Relaxed structures from a DFT study of interstitial Ta in PbZrO3 (Pbam)

They can include metastable forms and reference structures, such as a clean host or a free molecule. Learned potentials proposed many of the starting structures, and made any amorphous part.

A periodic cell (48 O, 16 Pb and 16 Zr atoms), relaxed in HSE06 with forces of up to 0.11 eV/Å left:
80
Lattice="-5.9157 0 8.2202 5.9157 0 8.2202 0 11.8259 0" pbc="T T T"
O 0.16 2.853 1.834
O -0.224 9.017 1.854
Zr 1.412 4.442 2.068
Zr -1.413 7.348 2.063
O 0.023 5.932 2.193
O 0.012 0.027 2.398
Pb 1.099 1.464 4.146
O -1.33 1.819 4.119
O 1.629 4.115 4.119
Pb -1.855 4.397 4.147
Pb 1.823 7.355 4.103
O -1.637 7.741 4.112
O 1.302 10.019 4.119
Pb -1.124 10.284 4.109
O -0.004 0.017 5.818
O -2.977 5.931 5.811
O 2.944 5.933 5.802
O -2.988 0.016 6.038
O 2.919 0.018 6.047
O -0.01 5.921 6.035
Zr -1.558 1.438 6.171
Zr 4.349 1.431 6.172
Zr 1.392 4.458 6.178
Zr -1.428 7.372 6.165
Zr -4.388 10.364 6.168
Zr 1.528 10.362 6.173
O 0.185 2.829 6.397
O -2.76 3.099 6.371
O 3.17 3.12 6.355
O 2.765 8.748 6.407
O -3.147 8.756 6.413
O -0.207 9.009 6.369
O -1.208 1.199 8.224
O 4.707 1.236 8.226
Pb -4.772 1.567 8.231
Pb 1.135 1.554 8.245
Pb -1.794 4.307 8.234
Pb 4.122 4.316 8.233
O -4.151 4.715 8.224
O 1.782 4.726 8.227
O -1.762 7.127 8.229
O 4.134 7.108 8.229
Pb -4.124 7.5 8.229
Pb 1.788 7.488 8.228
Pb -1.196 10.235 8.242
Pb 4.741 10.242 8.228
O -4.741 10.629 8.23
O 1.169 10.603 8.23
O 0.147 2.865 10.027
O -2.794 3.071 10.043
O 3.126 3.085 10.067
O -3.165 8.733 10.059
O 2.736 8.723 10.077
O -0.242 9.037 10.117
Zr -1.551 1.453 10.297
Zr 4.366 1.46 10.294
Zr 1.406 4.448 10.286
Zr -1.423 7.343 10.286
Zr -4.377 10.374 10.287
Zr 1.547 10.388 10.284
O 0.036 5.95 10.422
O -2.935 11.797 10.416
O 2.982 11.806 10.396
O 0.017 0.033 10.601
O -2.954 5.915 10.64
O 2.962 5.912 10.65
O -1.325 1.808 12.339
O 1.632 4.104 12.336
Pb 1.837 7.38 12.276
O -1.638 7.75 12.339
O 1.298 10.033 12.336
Pb -1.126 10.282 12.255
Pb 1.099 1.488 12.423
Pb -1.854 4.407 12.417
O -0.006 0.019 14.071
O -0.036 5.894 14.255
Zr 1.403 4.471 14.397
Zr -1.423 7.376 14.388
O 0.205 2.815 14.576
O -0.186 8.989 14.626

A periodic cell (48 O, 16 Pb and 16 Zr atoms), relaxed in DD-RSH-CAM:
80
Lattice="-5.9157 0 8.2202 5.9157 0 8.2202 0 11.8259 0" pbc="T T T"
O 0.025 0.035 1.851
Zr 1.408 4.505 2.025
Zr -1.397 7.366 2.03
O 0.191 2.868 2.142
O -0.035 5.896 2.128
O -0.199 8.992 2.132
Pb 1.139 1.819 3.992
Pb -1.856 4.405 3.952
O -1.232 1.507 4.12
O 1.645 4.167 4.124
O -1.671 7.66 4.114
Pb -1.136 9.989 4.112
O 1.25 10.353 4.125
Pb 1.842 7.424 4.275
O 2.951 5.942 5.846
O -2.944 5.898 5.899
Zr -1.55 1.423 6.136
Zr 4.344 1.438 6.141
O 0.051 5.958 6.084
O -0.199 8.99 6.099
Zr -4.35 10.382 6.14
O -2.996 0.03 6.238
O 0.193 2.841 6.217
Zr 1.413 4.479 6.183
Zr -1.427 7.321 6.187
O 2.712 8.72 6.202
Zr 1.511 10.406 6.159
O -2.769 3.058 6.267
O 3.151 3.081 6.253
O -3.153 8.757 6.256
O 2.975 11.799 6.288
O 0.011 0.022 6.51
Pb -4.812 1.511 8.061
Pb 1.072 1.502 8.121
Pb 4.82 10.326 8.062
O -1.316 1.733 8.239
O 4.613 1.74 8.23
Pb -1.806 4.078 8.151
Pb 4.108 4.087 8.223
O -4.183 4.437 8.227
O 1.736 4.478 8.233
O -1.706 7.365 8.232
O 4.17 7.402 8.226
Pb 1.79 7.725 8.207
Pb -4.092 7.759 8.239
O -4.638 10.11 8.224
O 1.309 10.064 8.24
Pb -1.105 10.311 8.348
O -0.014 11.8 9.97
O 2.951 0.007 10.241
Zr 1.388 4.479 10.248
O -3.146 8.76 10.185
O -2.925 11.801 10.226
Zr -1.544 1.425 10.296
Zr 4.389 1.395 10.279
O 0.194 2.84 10.347
O -2.755 3.081 10.295
O 3.193 3.126 10.258
Zr -1.447 7.334 10.271
O 2.712 8.704 10.279
O -0.239 9.017 10.308
Zr -4.388 10.418 10.295
Zr 1.553 10.42 10.302
O 0.014 5.939 10.396
O -2.941 5.89 10.621
O 2.955 5.912 10.643
Pb -1.887 4.406 12.224
Pb 1.872 7.403 12.211
O -1.23 1.477 12.348
Pb 1.148 1.83 12.33
O 1.653 4.159 12.337
O -1.643 7.685 12.349
Pb -1.164 10.012 12.303
O 1.218 10.324 12.338
O 0 5.909 14.339
O 0.238 2.795 14.384
Zr 1.441 4.516 14.392
Zr -1.399 7.314 14.408
O -0.253 9.04 14.406
O -0.006 0.007 14.732
